Calculated properties

| Compound | Space group | Case | Functional | Remark | Result | observed |
|---|---|---|---|---|---|---|
| palladium indium antimonide Pd2InSb | #123 | - | PBEsol | - | density ρ 10.32 g/cm^3; energy relative to competing phases 121 meV/atom; electronic DOS g(EF) 0.36 per eV per atom | - |
| Zn2Be49Pt12HfLu3Li5 | #25 | - | r2SCAN | - | K0 148 GPa | - |
| rubidium aluminum oxide RbAlO2 | #61 | - | r2SCAN | - | density ρ 3.89 g/cm^3; energy relative to competing phases -161 meV/atom; E_coh per atom 5.29 eV/atom | - |
| strontium zinc arsenide Sr2ZnAs2 | #72 | - | r2SCAN+rVV10 | - | K0 51 GPa | - |
| LiY2Au6 | I4/mmm | - | r2SCAN | with spin-orbit coupling | energy relative to competing phases 63 meV/atom | - |
| copper oxide CuO | #10 | - | r2SCAN+U | - | V/N 10.5 A^3/atom | CuO (C2/c): volume 10.13 Å³/atom (diffraction) |
| ScCu2NaB2S6 | #147 | - | HSEsol | - | calculated smallest valence-to-conduction band separation at the same k-point 2.72 eV; density ρ 2.96 g/cm^3; energy relative to competing phases 87 meV/atom | - |
| ReOs2GaGe4 | Pnn2 | temperature: 300 | Boltzmann equation in r2SCAN | - | κl,avg at T = 300 K (r²SCAN) 2.1 W m⁻¹ K⁻¹; lowest directional κL at 300 K (r2SCAN, phonon BTE) 1.64 W m⁻¹ K⁻¹; κL anisotropy (max/min) at 300 K from the r²SCAN phonon BTE 1.50; mean relative phonon linewidth at 300 K (r2SCAN) 2.1 %; relative coherence contribution to the lattice thermal conductivity at 300 K (BTE, r2SCAN) 22.53 % | - |